First-principles data

When GeTi₃O₈ (#5) is calculated with PBE, the mean distance from the Ti site to its 4 nearest neighbours is 1.815 Å. When Au₂P₃ (#12) (+1.6% uniaxial strain along [010], other dimensions held) is calculated with PET-MAD-S 1.6 (machine-learned potential), the energy relative to the unstrained cell is 2.390 meV/atom and the uniaxial stress, positive in tension is 2.461 GPa. We ran PBE on Nb₈N₅ (#65) and found that its volume is 13 Å³/atom. When CoCuAl2 (P4/mmm) is calculated with PBEsol, the density of states within about 0.2 eV of the Fermi level is 0.418 states/eV per atom, the mean Fermi velocity is 5.194 10⁵ m/s, the spin polarisation near the Fermi level is -0.35 % and the largest spin moment on one atom is 0.447 μB. We ran AM05 on Rb₂MnF₆ (#225) (+0.8% biaxial strain in the (111) plane) and found that its largest spin moment on one atom is 2.628 μB, its energy relative to the unstrained cell is 0.141 meV/atom and its mean in-plane stress, positive in tension is 0.152 GPa. When Ga₆P₅As (#156) is calculated with HSE06@PBE, the calculated smallest direct gap is 1.677 eV. We ran PBEsol on ZnMn₂O₄ (#141) (-1.2% uniaxial strain along [001]) (remark: not the ground state) and found that its volume is 11 Å³/atom. In the lab, unstrained ZnMn2O4 (I41/amd) shows a volume of 10.80 Å³/atom (diffraction). We ran LDA on CoPd₃Ge₂Si₂ (#6) (at 6 GPa) and found that its density of states within about 0.2 eV of the Fermi level is 0.277 states/eV per atom. We ran PBEsol on zinc-blende CdTe (F-43m) and found that its Poisson's ratio (Hill average) is 0.348, its longitudinal speed of sound in a polycrystal is 3.230 km/s, its transverse speed of sound in a polycrystal is 1.559 km/s and its elastic Debye temperature is 160.4 K. Experiment gives it a Poisson's ratio of 0.4, a longitudinal speed of sound of 3.4 km/s (zincblende, 300 K), a transverse speed of sound of 1.7 km/s (zincblende, 300 K) and a Debye temperature of 160 K (cubic). When HfV₅CN₅ (#156) (on the lattice of HfMo5CN5) is calculated with PBE, the density of states within about 0.4 eV of the Fermi level is 0.667 states/eV per atom, the spin polarisation near the Fermi level is -0.86 % and the largest spin moment on one atom is 0.097 μB. We ran LDA on Ag₅NiSn₂ (#25) and found that its longest distance from Ni to its first shell of neighbours is 2.949 Å. We ran LDA (VWN) on LiInBr₄ (#65) and found that its hole mass (harmonic mean over directions) is 1.127 m_e. When InAl₃O₆ (#146) (+2.4% biaxial strain in the (0001) plane, other dimensions held) is calculated with PBEsol, the mean electron effective mass is 0.33 m_e. When CsAsF6 (R-3) is calculated with PBE, the volume is 19 Å³/atom. We ran HSE06@PBE on InAl₂Sb₃ (#156) (+0.5% uniaxial strain along [0001]) and found that its calculated band gap is 1.3 eV. When VCr₂O₃F₃ (#31) is calculated with PBE+U, the lattice constant a is 9.282 Å, the lattice constant b is 4.690 Å and the lattice constant c is 4.690 Å. We ran PBE on SnGe₅N₈ (#166) (-1% uniaxial strain along [1-100]) and found that its mean electron effective mass is 0.16 m_e. When CsLiCoF₄ (#123) is calculated with HSE03, the largest spin moment on one atom is 2.589 μB. We ran PET-OMAD-S (machine-learned potential) on In3GaSbP3 (R3m) (-0.5% biaxial strain in the (0001) plane) (remark: without LO-TO splitting) and found that its highest zone-center phonon frequency is 307 cm-1. We ran PET-OMat-S (machine-learned potential) on 6H-SiC (#186) (-1.5% uniaxial strain along [0001]) and found that its volume is 10 Å³/atom. Experimentally, unstrained SiC (6-layer polytype, P63mc) has a volume of 10.36 Å³/atom (diffraction). When Ni₂SSe (#99) is calculated with LDA, the calculated band gap is 0.0 eV. When Cd₂ZnTe₃ (#156) is calculated with Stillinger-Weber (force field), the shear modulus (Hill average) is 20.12 GPa, the Young's modulus (Hill average) is 52.77 GPa, the elastic constant C11 is 79.94 GPa, the elastic constant C12 is 34.58 GPa, the elastic constant C13 is 29.63 GPa and the elastic constant C33 is 73.55 GPa. We ran PBEsol on Nb4Zn3Al6Si3 (Pmm2) (on the lattice of Nb4Zn3Ga6Si3) and found that its mean distance to the nearest neighbour is 2.605 Å and its mean distance from the Al site to its 12 nearest neighbours is 2.784 Å. When MgGeFe4O8 (F-43m) (spins ferromagnetic) is calculated with r2SCAN, the net magnetic moment is 1.3 μB/atom.